At the PET-OMat-S (machine-learned potential) level, SbVC₂ in P6₃mc shows an elastic stiffness c44 of 27.01 GPa, a ν_VRH of 0.342, a speed of sound (longitudinal, polycrystalline) of 5.277 km s⁻¹, a polycrystalline transverse sound velocity of 2.588 km s⁻¹ and a θD from elastic constants of 356.4 K.
According to MACE-MPA-0+D3(BJ) (machine-learned potential), AgCu₃O₂ in R3̄m has an elastic stiffness c44 of 1.15 GPa, a ν_VRH of 0.470, a speed of sound (longitudinal, polycrystalline) of 3.869 km s⁻¹, a polycrystalline transverse sound velocity of 0.915 km s⁻¹ and a θD from elastic constants of 129.3 K.
According to PET-OMat-S (machine-learned potential), TiW₄ in R3̄m has an elastic stiffness c44 of 92.81 GPa.
According to PET-OMat-S (machine-learned potential), Zn₂CdHgS₄ in P4̄2m has an elastic stiffness c44 of 33.23 GPa.
According to PET-MAD-S 1.6 (machine-learned potential), NaAgSe in P4/nmm has an elastic stiffness c44 of 16.99 GPa, a ν_VRH of 0.305, a speed of sound (longitudinal, polycrystalline) of 3.366 km s⁻¹, a polycrystalline transverse sound velocity of 1.782 km s⁻¹ and a θD from elastic constants of 211.8 K.
According to PET-MAD-S 1.6 (machine-learned potential), Zr3PtS8 in R-3m has an elastic stiffness c44 of 17.90 GPa, a ν_VRH of 0.254, a speed of sound (longitudinal, polycrystalline) of 4.127 km s⁻¹, a polycrystalline transverse sound velocity of 2.371 km s⁻¹ and a θD from elastic constants of 276.1 K.
At the PBE level, SnSi₅ in P3m1 shows an elastic stiffness c44 of 46.33 GPa, a ν_VRH of 0.216, an empirical-model Hv of 7.857 GPa, a speed of sound (longitudinal, polycrystalline) of 6.755 km s⁻¹, a polycrystalline transverse sound velocity of 4.066 km s⁻¹ and a θD from elastic constants of 472.2 K.
At the PET-OMAD-S (machine-learned potential) level, tungsten monophosphide in I4₁md (on the lattice of TaP) (remark: doubtful: differences from other cells or methods may come from unequal k-meshes, smearings or other settings) shows an elastic stiffness c44 of 82.28 GPa, a ν_VRH of 0.303, a speed of sound (longitudinal, polycrystalline) of 4.873 km s⁻¹, a polycrystalline transverse sound velocity of 2.589 km s⁻¹ and a θD from elastic constants of 345.8 K. Experiment gives unstrained WP (Pnma) a Debye temperature of 472 K (single crystal, calorimetric, low-temperature specific heat).
According to PET-OMAD-S (machine-learned potential), MoZrN₂ in P6̄m2 has an elastic stiffness c44 of 133.0 GPa, a ν_VRH of 0.311, a speed of sound (longitudinal, polycrystalline) of 7.218 km s⁻¹, a polycrystalline transverse sound velocity of 3.778 km s⁻¹ and a θD from elastic constants of 571.5 K.
According to PET-MAD-S 1.6 (machine-learned potential), Nb₄WSi₅ in R3̄m has an elastic stiffness c44 of 112.3 GPa, a ν_VRH of 0.331, a speed of sound (longitudinal, polycrystalline) of 5.670 km s⁻¹, a polycrystalline transverse sound velocity of 2.849 km s⁻¹ and a θD from elastic constants of 373.0 K.
According to PBEsol, elemental tin in Pm3̄m has an elastic stiffness c44 of 4.11 GPa and a ν_VRH of 0.376. In the lab, Sn (beta (white tin), I41/amd) shows a Poisson's ratio of 0.33.
According to MACE-MPA-0 (machine-learned potential), Ti4In2CO in P-3m1 has an elastic stiffness c44 of 64.61 GPa.